First-principles data

Hf2Zr2MnFe3 in P4mm, 2 + 2 superlattice by PBEsol → net magnetic moment 0.02 μB/atom
UAsS in P4/nmm, tetragonal by PBEsol+SOC (remark: doubtful) → net magnetic moment 0.51 μB/atom; vs experiment: saturation moment per atom = 0.39 μB (4.2 K, spontaneous moment from easy-axis magnetisation)